Computed values

beta′-MoO$_{3}$, (001) in-plane biaxial strain of +1%; HSE06; theoretical lowest direct bandgap: 2.365 eV; vs experiment: MoO3 (orthorhombic alpha-MoO3, Pnma): smallest direct gap 3.2 eV (nanostructure, diffuse reflectance spectroscopy)
Cd$_{2}$Hg$_{2}$ZnSe$_{5}$ in Cm, No. 8; PET-MAD-S 1.6 (machine-learned potential); lowest q = 0 optical phonon frequency ν$_{opt}$ (minus sign if imaginary): 20.97 cm-1